Computed values

Formula	Symmetry	System	experiment	Functional	Result
hexagonal BeAuBa	P6_3/mmc	-	-	r2SCAN+rVV10	magnetic moment per atom 0.0 μB/atom
orthorhombic InMg2LiO4	Cmmm	-	-	r2SCAN	mass density 4.85 g/cc; cohesive energy (E_coh) 4.76 eV atom⁻¹
titanite-type TaAlCaO5	-	-	-	a hybrid's calculation of manganese's light (HSE06 ΔSCF on r2SCAN+U's structure, scaled to measurement)	E(²E) of Mn⁴⁺ 1.82 eV
orthorhombic BaI2·H2O	Pnma	start: r²SCAN	-	GW (G₀W₀@r2SCAN)	calculated band gap 6.1 eV
tetragonal TiSrO3	-	-	TiSrO3 (Pm-3m): formation enthalpy = -1671 kJ/mol (298 K, Kubaschewski's thermochemical tables)	rev-vdW-DF2	formation enthalpy -3.4 eV atom⁻¹
2-CH3-substituted Mg-based ZIF with Cl at ring positions 4 and 5	-	-	-	our DFT code (PBE-D4)	bulk modulus B 9.25 GPa; static relative permittivity 2.26; maximum inscribed sphere diameter 9.84 angstrom
orthorhombic PdZrGe	Pnma	(100) surface plane	-	r2SCAN+rVV10	WF 2.9 eV
silver deposited at 100 monolayers per second on the (100) face of silver at 345 K	-	-	-	PBE barriers and bonds in kinetic Monte Carlo	base-10 logarithm of the areal density of islands in cm⁻² 12.95; uncoated seed fraction at a nominal thickness of 1 ML 9.58 %
Hf2GaSb3	P-4m2	-	-	PBE	calculated band gap 0.0 eV
rhombohedral ScLiO2	R-3m	-	-	r2SCAN	mass density 3.44 g/cc; cohesive energy (E_coh) 6.03 eV atom⁻¹
tetragonal Sc2CO	I4_1/amd	-	-	r2SCAN	formation enthalpy -2.1 eV atom⁻¹
LaPtP	P63/mmc	(10-12) surface	-	r2SCAN+rVV10	γ_surf 1.5 J/m²
rock salt ScP	-	-	band gap = 1.1 eV (p to d gap)	r2SCAN	calculated band gap 0.0 eV
0.5 µm of InP, doped to 1e16 cm⁻³	-	-	-	PBEsol	formation enthalpy from the binaries 0.0 meV/atom
NaTlCdF6	Imm2	element: F, temperature: 800, vacancies: 0	-	PET-MAD, by classical dynamics	log10 of the F tracer diffusivity (or its upper bound) at 800 K in the defect-free crystal from universal MLIP molecular dynamics -6.73 cm²/s; log10 of the F-ion conductivity (or its upper bound) at 800 K in the defect-free crystal from MD with a universal machine-learning potential -1.43 S/cm
cubic Li3OCl	Pm-3m	-	-	r2SCAN	self-trapping energy for holes 0.79 eV; energy of the self-trapped hole level above the valence band maximum 2.16 eV
Hf5CuGe3	P63/mcm	-	-	r2SCAN	formation enthalpy -0.6 eV atom⁻¹
monoclinic BiNaK2Br6	P2_1/c	-	-	HSE06	calculated band gap 4.2 eV
rhombohedral U2HgO7	R-3m	-	-	r2SCAN+rVV10	magnetic moment per atom 0.0 μB/atom
rhombohedral Lu2CaCF4	R-3m	-	-	r2SCAN	formation enthalpy -3.2 eV atom⁻¹
Cu deposited on Rh(100) at 300 K and 0.01 ML/s	-	-	-	VASP (PBE)	terrace diffusion barrier 0.561 eV; step-down barrier E_down 0.402 eV; base-10 logarithm of the areal density of islands in cm⁻² 12.83; uncoated seed fraction at a nominal thickness of 1 ML 7.69 %; share of atoms swapped into the seed layer 0.0 %
Si: silicon with 2 B and 1 N added, and 2 Si removed, in charge state −1, structure 167e0f	-	-	-	our DFT code (PBEsol)	total energy change from the initial state -2.15 eV
Ag2HgI4	I-4	-	volume = 36.01 Å³/atom (diffraction)	r2SCAN	V/N 38 Å3/atom
NaCl-type TlBr	-	-	TlBr (Pm-3m): shear modulus = 8.8 GPa, Young's modulus = 24 GPa	r2SCAN	G 6 GPa; elastic modulus (E) 18 GPa
orthorhombic PaLiO3	Immm	-	-	r2SCAN+rVV10	magnetic moment per atom 0.0 μB/atom
CsCuThTe3	Cmcm	-	-	r2SCAN+rVV10	V/N 36 Å3/atom
FeOCl-type ZrNBr	-	-	-	r2SCAN+rVV10	magnetic moment per atom 0.0 μB/atom
rhombohedral WIn6O12	R-3	-	volume = 12.19 Å³/atom (diffraction)	r2SCAN	V/N 12 Å3/atom
rhombohedral TaGaZnMg3O8	R3m	ion: Mn4+	-	a hybrid's calculation of manganese's light (HSE06 ΔSCF on r2SCAN+U's structure, scaled to measurement)	E(²E) of Mn⁴⁺ 1.87 eV
CsIr2P2	I4/mmm	-	-	r2SCAN+rVV10	mass density 8.73 g/cc; cohesive energy (E_coh) 5.36 eV atom⁻¹; total density of states (TDOS) at EF 0.22 per eV per atom
In2Ge3Te3O18	R32	-	-	r2SCAN	mass density 6.01 g/cc; energy above the convex hull of competing phases 39 meV/atom; cohesive energy (E_coh) 4.28 eV atom⁻¹
crystal of ZnO grown at anion share 1 and a temperature of 1300 °C, with lithium doping of 10^16 per cm³	-	-	-	our DFT code (r2SCAN)	Fermi energy εF at a temperature of 300 K 0.196 eV; acceptor binding energy 0.234 eV; base-10 logarithm of the equilibrium solubility in cm⁻³ 21.21; supersaturation in energy terms -2.30 eV